Formula & Symmetry & Case & Theory & Remark & Result & observed \\
\hline
PbNi$_4$V$_4$Si$_3$ & P-43m & - & DFT (PBE) & - & density of states within about 0.4 eV of the Fermi energy 0.902 states/eV per atom; near-E$_F$ spin polarization 76.65 %; maximum atom-resolved spin moment 1.288 Bohr magnetons & - \\
Ag5Ti2F13 & C2/m & +1% biaxial strain in the (001) plane & RPBE & doubtful & harmonic mean of the directional hole effective masses 4.591 m_0 & - \\
Mg$_2$GeSnO$_6$ & Cc & +0.5% biaxial strain in the (100) plane & HSE06 hybrid DFT & - & computed bandgap energy 3.83 eV & - \\
WCoP & Pnma & +0.5% biaxial strain in the (001) plane & DFT (PBE) & - & ΔE vs. the undeformed cell 0.850 meV per atom; mean in-plane stress σ$_∥$ (positive = tensile) 2.229 GPa & - \\
vanadium(III) chloride (VCl$_3$) & - & two-dimensional (2D) nanosheet, +2.4% biaxial strain in its plane & DFT (PBE) & - & density of states within about 0.2 eV of the Fermi energy 0.683 states/eV per atom; near-E$_F$ spin polarization 100 %; maximum atom-resolved spin moment 1.924 Bohr magnetons; ΔE vs. the undeformed cell 3.454 meV per atom; mean in-plane stress (σ$_{xx}$ + σ$_{yy}$)/2 (negative in compression) 0.868 N/m & - \\
h-magnesia & - & started as wurtzite & DFT-LDA & - & energy relative to the P63/mmc phase 0.00 meV per atom & - \\
Nb$_4$TaN$_5$ & P-6m2 & - & r2SCAN meta-GGA & - & E$_{form}$ -1.38 eV per atom & - \\
zirconium titanate (ZrTiO$_4$) & C2/m & -1% biaxial strain in the (001) plane & rigid-ion Morse (force field) & - & ΔE vs. the undeformed cell 3.000 meV per atom; mean in-plane stress σ$_∥$ (positive = tensile) -3.803 GPa & - \\
ZrSi$_2$O$_6$ & C222 & at 6 GPa & r2SCAN meta-GGA & - & lattice parameter a 5.091 Å; b-axis length 9.600 Å; length of lattice vector c 5.913 Å; ρ 2.797 g/cm³; nearest-neighbor distance averaged over all atoms 1.633 Å; minimum first-shell distance around O 1.591 Å & - \\
beta-tin silicon & I4$_1$/amd & -1.2% uniaxial strain along [110] & DFT (PBEsol) & - & computed bandgap energy 0.00 eV & unstrained Si (Fd-3m): band gap 1.11 eV (300 K) \\
Li$_3$Mn$_2$La & P6/mmm & +2.4% uniaxial strain along [1-100], other dimensions held & PW91 & - & magnetization M 0.00 μB per atom & - \\
PbCdS$_2$ & P4/mmm & on the lattice of MgPbS2 & WC & - & density of states within about 0.2 eV of the Fermi energy 0.134 states/eV per atom & - \\
titanium mononitride (TiN) & - & +1% uniaxial strain along [110], other dimensions held & PET-OMAD-S (machine-learned potential) & - & lowest zone-centre optic mode frequency (negative when imaginary) 521.2 1/cm & - \\
AuRbSe & Cmcm & +3% biaxial strain in the (001) plane & DFT (PBEsol) & - & static ε$_r$ 8.6 & - \\
marcasite-type ruthenium diarsenide & - & - & r2SCAN meta-GGA & - & volume 16.9 A^3/atom & volume 16.61 Å³/atom (diffraction) \\
NiCo$_2$Ti & P4/mmm & on the lattice of FeCo2Ni & DFT (PBEsol) & - & magnetization M 0.35 μB per atom & - \\
Ga3Al3As5Sb & Cm & - & RPBE & - & harmonic mean of the directional hole effective masses 0.165 m_0 & - \\
NdAu2Si2 & I4/mmm & - & MACE-MPA-0 (machine-learned potential) & not the ground state & E$_{form}$ -0.62 eV per atom & - \\
Bi$_3$Se$_4$ & R-3m & -0.8% uniaxial strain along [1-100] & PBE+D3(BJ) & - & density of states within about 0.2 eV of the Fermi energy 0.393 states/eV per atom; σ (uniaxial, tension positive) 0.185 GPa & - \\
NbBiCa$_2$O$_6$ & P4/mmm & - & DFT (PBE) & - & volume 15.1 A^3/atom & - \\
spinel nickel germanate & - & - & DFT-LDA & - & magnetization M 0.57 μB per atom & - \\
carbon (C) & R-3m & -1.2% biaxial strain in the (0001) plane & rev-vdW-DF2 & - & ΔE vs. the undeformed cell 10.26 meV per atom; mean in-plane stress σ$_∥$ (positive = tensile) -15.43 GPa & - \\
InSc$_4$YN$_6$ & P4mm & - & MACE-MPA-0 (machine-learned potential) & - & elastic constant C$_{44}$ 139.8 GPa & - \\
Al$_4$P$_3$As & Cm & - & revPBE & doubtful & electron band mass 0.33 m_0 & - \\